DFT results

monoclinic WSi31 [Cm, monoclinic] by DFT (r2SCAN) -> density 2.69 g/cm³, energy above competing phases 156 meV/atom, cohesive energy 4.65 eV/atom
DyNiGe2 [Cmcm] by DFT (r2SCAN) -> bulk modulus 112 GPa
Ba2CuWO6 [I4/mmm] by DFT (r2SCAN) -> volume 13 Å³ per atom [measured: Ba2CuWO6 (I4/m): volume = 13.37 Å³/atom (diffraction)]
orthorhombic SrCaSi [Pnma, orthorhombic] by DFT (r2SCAN) -> energy of the cheapest swap of two unlike atoms 0.39 eV
As4SeS2 [R-3m] by r2SCAN+D4 -> density 4.77 g/cm³, energy above competing phases 96 meV/atom, states at Fermi level 0.01 per eV per atom
rhombohedral In2SnTe [R3m, rhombohedral] by r2SCAN+rVV10 -> formation energy -0.2 eV per atom
orthorhombic Co7Ir3 [Amm2, orthorhombic], (111) facet by DFT (r2SCAN) -> surface energy 2.5 J/m²
orthorhombic Fe3HfO8 [Immm, orthorhombic] by DFT (r2SCAN) -> bulk modulus 163 GPa